## 6H-SiC (P63mc, hexagonal)
r²SCAN results
r2SCAN-calculated ε_inf: 6.61
experiment: electronic permittivity = 6.7 (6H, 300 K)

## LiHfZrRh2CuSn2 (R3m)
r²SCAN+rVV10 results
atomic volume: 16.4 Å^3/atom

## Sr2AuO3 (C2/m, monoclinic)
an optimally tuned hybrid (PBE-based) results
tuned percentage of short-range HF exchange: 23.6 %
spread Ω of the Wannier function used in the optimal tuning: 1.18 Å²

## TaWN (P4/nmm, tetragonal)
the RPA on the rivals' mixture (on r²SCAN's orbitals) results
RPA energy with respect to decomposition products: 62 meV/atom

## K4Ge4TaNb3O20 (P21, monoclinic)
r²SCAN results
atomic volume: 15.6 Å^3/atom

## KAu4Ga6(104) surface (I4/mmm, tetragonal)
r²SCAN results
γ_surf: 0.65 J/m²

## ScBi (P63/mmc, hexagonal)
r²SCAN results
magnetization M: 0.00 μ_B/atom

## WSeS (P-6m2, hexagonal)
HSE06 results
calculated min. direct gap: 1.20 eV
experiment: WSeS (alloy, P63/mmc): optical gap = 1.77 eV (1 layer, micro-photoluminescence peak)

## Ca3Rh (C2/m, monoclinic)
phonons alone in r²SCAN, at 300 K results
electron mean free path λ at room temperature (r2SCAN): 12.8 nm

## KBaAu4 (P6/mmm, hexagonal)
r²SCAN results
formation energy: -0.56 eV atom⁻¹

## PbSiF6(010) surface (P2/c, monoclinic)
r²SCAN+rVV10 results
γ_surf: 0.49 J/m²

## GeAsSe (Pnna, orthorhombic), carriers: electrons
HSE06 results
HSE06 electron effective mass along the lightest direction: 0.49 mₑ
maximum eigenvalue of the electron effective mass tensor at the HSE06 level: 0.51 mₑ
assured electron DOS mass mde calculated with the HSE06 hybrid functional: 1.19 mₑ
HSE06 conduction-band complexity factor: 4.1
assured n-type complexity factor calculated with the HSE06 hybrid functional: 3.7
smallest HSE06 direct gap between the first and second conduction bands near the band edge: 0.03 eV

## FeCoBe2 (I4/mmm, tetragonal)
r²SCAN results
ρ_calc: 5.81 g cm⁻³
energy above the convex hull of competing phases: 124 meV/atom
cohesive energy: 4.35 eV atom⁻¹
electronic density of states at the Fermi level N(EF): 0.51 per eV per atom

## Ag2TaNbO6 (R3, rhombohedral)
r²SCAN+rVV10 with the gap of HSE06, with independent particles results
film extinction coefficient at 193 nm: 1.29
index of refraction of the film at 193 nm: 2.41

## CaCrTi(PO4)3 (R3c, rhombohedral)
r²SCAN+U results
remark: without scattering by spins
κL along a at room temperature (BTE, r2SCAN+U): 2.19 W/(m·K)
b-axis κL at room temperature from the phonon BTE with r2SCAN+U: 2.19 W/(m·K)
lattice thermal conductivity along the c axis at room temperature (BTE, r2SCAN+U): 1.96 W/(m·K)
r2SCAN+U Boltzmann-transport lattice thermal conductivity κl along the highest-κ direction at room temperature: 2.19 W/(m·K)
average lattice thermal conductivity of the isotopically pure crystal at room temperature (BTE, r2SCAN+U): 2.12 W/(m·K)

## Rb5O (P4/mbm, tetragonal), spin-orbit: if heavy
r²SCAN results
line resistivity at 8 nm linewidth and 300 K (square cross-section, r2SCAN with any spin-orbit coupling correction): 28.5 μΩ·cm